{"formula": "CaPtP", "sg": "Pmc21", "xc": "r²SCAN+D3(BJ)", "volume per atom [Å3/atom]": 19}
{"formula": "CaSn2", "sg": "R-3m", "xc": "SevenNet-0 (machine-learned potential)", "volume per atom [Å3/atom]": 32}
{"formula": "In4AlAsSb4", "sg": "I-4m2", "xc": "PET-OMat-S (machine-learned potential)", "volume per atom [Å3/atom]": 34}
{"formula": "Ni2MnFe", "sg": "C2", "xc": "DFT (PBEsol)", "remark": "doubtful", "volume per atom [Å3/atom]": 11}
{"formula": "LaRu2SiP", "sg": "Fmm2", "xc": "MACE-MPA-0 (machine-learned potential)", "volume per atom [Å3/atom]": 17}
{"formula": "MgLa3Pt2AuIn2", "sg": "Amm2", "xc": "PET-OMAD-S (machine-learned potential)", "volume per atom [Å3/atom]": 24}
{"formula": "InAl2P3", "sg": "Cc", "xc": "r²SCAN+D4", "volume per atom [Å3/atom]": 22}
{"formula": "Hf4Ta4Ga3Si", "sg": "P2", "xc": "r2SCAN meta-GGA", "volume per atom [Å3/atom]": 18}
{"formula": "ordered In0.5Ga0.5O", "sg": "R-3m", "xc": "DFT (PBEsol)", "volume per atom [Å3/atom]": 13}
{"formula": "YZr2Ga", "sg": "Cmcm", "xc": "DFT (PBEsol)", "volume per atom [Å3/atom]": 23}
{"formula": "ScV3O6", "sg": "R3", "xc": "DFT (PBEsol)", "volume per atom [Å3/atom]": 10}
{"formula": "Ti2CoIrAs2", "sg": "P-4m2", "xc": "r2SCAN meta-GGA", "volume per atom [Å3/atom]": 16}
{"formula": "thoreaulite (Ta2SnO6)", "lab value": "Ta2SnO6 (Cc): volume = 12.85 Å³/atom (diffraction)", "xc": "DFT (PBEsol)", "volume per atom [Å3/atom]": 13}
{"formula": "Hf3TiO8", "sg": "Immm", "xc": "HSE06 hybrid DFT", "volume per atom [Å3/atom]": 12}
{"formula": "Nb3Te2Se4", "sg": "P1", "xc": "rVV10", "volume per atom [Å3/atom]": 25}
{"formula": "InGeTe3", "sg": "P21/m", "xc": "DFT (PBEsol)", "volume per atom [Å3/atom]": 30}